1. CuAu-I Al0.5In0.5As: DFT (PBE) calculated width of the largest electronic gap close to E_F 0.502 eV, calculated gap between the highest occupied and lowest unoccupied levels 0.502 eV
2. ZrTiN2O (Cc), neutral Ti-on-Zr antisite, 30-atom cell: DFT-LDA calculated width of the largest electronic gap close to E_F 1.549 eV, calculated gap between the highest occupied and lowest unoccupied levels 1.549 eV
3. In2GaAlO6 (P-6m2), neutral O interstitial, 30-atom cell: HSE06@PBE calculated width of the largest electronic gap close to E_F 3.707 eV, calculated gap between the highest occupied and lowest unoccupied levels 3.707 eV
4. SiC4 (R3m): DFT (PBEsol) calculated width of the largest electronic gap close to E_F 0.652 eV, calculated gap between the highest occupied and lowest unoccupied levels 0.652 eV
5. grattarolaite (Fe3PO7) (R3m): DFT-LDA (remark: not the ground state) calculated width of the largest electronic gap close to E_F 0.425 eV, calculated gap between the highest occupied and lowest unoccupied levels 0.425 eV
6. GeSi3O8 (C2/m), Ga substituting for Si (site 2 of 2), 1 in 9: r2SCAN+rVV10 calculated width of the largest electronic gap close to E_F 4.871 eV, calculated gap between the highest occupied and lowest unoccupied levels 0.000 eV
7. β-yttrium pyrosilicate: HSE03 calculated width of the largest electronic gap close to E_F 6.255 eV, calculated gap between the highest occupied and lowest unoccupied levels 6.255 eV
8. MgScSe2I (I-4m2): HSEsol calculated width of the largest electronic gap close to E_F 2.601 eV, calculated gap between the highest occupied and lowest unoccupied levels 2.601 eV
9. Hf3S5Te, sheet: HSE06 hybrid DFT calculated width of the largest electronic gap close to E_F 0.718 eV, calculated gap between the highest occupied and lowest unoccupied levels 0.718 eV
10. 2H-WSe2 (P63/mmc), neutral O interstitial, 24-atom cell: r2SCANh calculated width of the largest electronic gap close to E_F 1.380 eV, calculated gap between the highest occupied and lowest unoccupied levels 1.380 eV [experimental value: undoped WSe2 (layer-type, P63/mmc): band gap = 1.2 eV]
11. CaI2 (calcium iodide) (Pnnm), neutral H interstitial, calculated in a cell of 24 atoms: AM05 (remark: doubtful) calculated width of the largest electronic gap close to E_F 1.849 eV [experimental value: undoped CaI2 (P-3m1): band gap = 6.0 eV]
12. Cd1 Mg2 Te4 Zn1 (Cm), Mg-site In (site 2 of 2), 25% In doping: MS2 calculated width of the largest electronic gap close to E_F 0.833 eV, calculated gap between the highest occupied and lowest unoccupied levels 0.000 eV
13. As4 Cs1 F13 (I-4), neutral F vacancy defect (site 4 of 4), calculated in a cell of 36 atoms: HSE06@PBE (remark: doubtful) calculated width of the largest electronic gap close to E_F 2.676 eV
14. Y2ScInN4 (I-4m2): DFT (PBEsol) calculated width of the largest electronic gap close to E_F 0.777 eV, calculated gap between the highest occupied and lowest unoccupied levels 0.777 eV
15. ordered Mg0.25Zn0.75O (P3m1), Zn-site Sn (site 1 of 6), 16.7% Sn doping: HSE06 hybrid DFT calculated width of the largest electronic gap close to E_F 0.214 eV, calculated gap between the highest occupied and lowest unoccupied levels 0.214 eV [experimental value: Mg0.25Zn0.75O (alloy, wurtzite, P63mc): band gap = 3.8 eV (film, 300 K, optical absorption)]
16. In1 N4 Sc2 Y1 (R3m), neutral N vacancy defect (next to 3 Sc and 3 Y), calculated in a cell of 32 atoms: r2SCAN meta-GGA calculated width of the largest electronic gap close to E_F 0.561 eV, calculated gap between the highest occupied and lowest unoccupied levels 0.000 eV